Calculated properties

Compound	Symmetry	Case	measured	Method	Remark	Result
Rh<sub>3</sub>Ni<sub>7</sub>	C2/m, no. 12	under biaxial strain of -2% in the (100) plane	-	PBEsol	-	lattice constant a 13.12 Å; lattice constant b 3.506 Å; lattice constant c 4.958 Å; density 10.68 g/cm³; mean distance to the nearest neighbour 2.464 Å; shortest distance from Rh to its first shell of neighbours 2.443 Å
Si<sub>5</sub>CSn<sub>4</sub>	R3m, no. 160	-	-	r2SCAN	-	lattice constant a 4.040 Å; lattice constant c 49.86 Å; density 4.435 g/cm³; mean distance to the nearest neighbour 2.407 Å; shortest distance from Sn to its first shell of neighbours 2.211 Å; longest distance from Sn to its first shell of neighbours 2.605 Å
TiPt<sub>2</sub>SSe<sub>5</sub>	P3m1, no. 156	under biaxial strain of +3% in the (0001) plane	-	r²SCAN+D3(BJ)	-	lattice constant a 3.748 Å; lattice constant c 15.91 Å; density 7.423 g/cm³; mean distance to the nearest neighbour 2.526 Å; shortest distance from Pt to its first shell of neighbours 2.451 Å; longest distance from Pt to its first shell of neighbours 2.520 Å
ordered NbCoGe<sub>0.5</sub>Si<sub>0.5</sub>	Pmc2<sub>1</sub>, no. 26	8 GPa	-	r2SCAN	-	lattice constant a 3.636 Å; lattice constant b 6.986 Å; lattice constant c 6.192 Å; density 8.538 g/cm³; mean distance to the nearest neighbour 2.380 Å; shortest distance from Nb to its first shell of neighbours 2.599 Å
EuZnSbF	P4/nmm, no. 129	-	a = 4.285, c = 9.424 Å (powder)	PBEsol	-	lattice constant a 4.235 Å; lattice constant c 9.038 Å; density 7.335 g/cm³; mean distance to the nearest neighbour 2.607 Å
Y<sub>5</sub>Ga<sub>3</sub>	P6<sub>3</sub>/mcm, no. 193	-	a = 8.567, c = 6.468 Å (Si3Mn5 type)	r2SCAN	-	lattice constant a 8.610 Å; lattice constant c 6.578 Å; density 5.141 g/cm³; mean distance to the nearest neighbour 3.027 Å
LiScPdGe	P-43m	-0.5% biaxial strain in the (111) plane	-	r2SCAN	-	lattice constant a 6.384 Å; density 5.897 g/cm³; mean distance to the nearest neighbour 2.642 Å; strain normal to the (111) plane 0.545 %
plutonium diselenide	P4/nmm, no. 129	under biaxial strain of +1% in the (001) plane	-	PBEsol	-	lattice constant a 4.080 Å; lattice constant c 8.012 Å; density 10.01 g/cm³; mean distance to the nearest neighbour 2.912 Å; shortest distance from Se to its first shell of neighbours 2.885 Å; longest distance from Se to its first shell of neighbours 3.009 Å
SrAgAl<sub>3</sub>Ga<sub>3</sub>	P4mm, no. 99	-	-	r2SCAN	-	lattice constant a 4.500 Å; lattice constant c 8.027 Å; density 4.960 g/cm³; mean distance to the nearest neighbour 2.692 Å; shortest distance from Ag to its first shell of neighbours 2.614 Å; longest distance from Ag to its first shell of neighbours 2.667 Å
3R delafossite YCuO<sub>2</sub>	-	under biaxial strain of -1.2% in the (10-10) plane	unstrained YCuO2 (delafossite, R-3m): a = 3.533, c = 17.136 Å	HSE06	-	lattice constant a 3.537 Å; lattice constant c 16.91 Å; density 5.071 g/cm³; mean distance to the nearest neighbour 1.923 Å; shortest distance from O to its first shell of neighbours 1.810 Å; longest distance from O to its first shell of neighbours 1.810 Å
Zr<sub>4</sub>HfSiN<sub>2</sub>	P-6m2, no. 187	under biaxial strain of +1.2% in the (0001) plane	-	r2SCAN	-	lattice constant a 3.289 Å; lattice constant c 14.46 Å; density 7.350 g/cm³; mean distance to the nearest neighbour 2.470 Å; shortest distance from N to its first shell of neighbours 2.286 Å; longest distance from N to its first shell of neighbours 2.294 Å
ordered Sc<sub>0.5</sub>In<sub>0.25</sub>Ga<sub>0.25</sub>N	Ima2, no. 46	7.5 GPa	-	HSE06	-	lattice constant a 6.658 Å; lattice constant b 6.685 Å; lattice constant c 9.566 Å; density 5.156 g/cm³; mean distance to the nearest neighbour 2.005 Å; shortest distance from Ga to its first shell of neighbours 1.950 Å
TaNbSi3C5	P3m1	+2% uniaxial strain along [1-100]	-	r2SCAN	-	lattice constant a 3.231 Å; lattice constant c 13.51 Å; density 5.755 g/cm³; mean distance to the nearest neighbour 1.941 Å; shortest distance from C to its first shell of neighbours 1.894 Å; longest distance from C to its first shell of neighbours 2.146 Å
SrPbH<sub>2</sub>O<sub>2</sub>ClBr	P3m1, no. 156	under uniaxial strain of +0.8% in the [11-20] direction	-	HSE06	-	lattice constant a 4.198 Å; lattice constant c 10.29 Å; density 4.673 g/cm³; mean distance to the nearest neighbour 1.830 Å; shortest distance from Pb to its first shell of neighbours 2.510 Å; longest distance from Pb to its first shell of neighbours 2.524 Å
AlGaTe2	P4/nmm	-	-	r2SCAN	-	lattice constant a 4.141 Å; lattice constant c 11.72 Å; density 5.818 g/cm³; mean distance to the nearest neighbour 2.882 Å; shortest distance from Al to its first shell of neighbours 2.844 Å; longest distance from Al to its first shell of neighbours 2.929 Å
BaPd	Pnma, no. 62	-	-	PBEsol	doubtful	lattice constant a 8.307 Å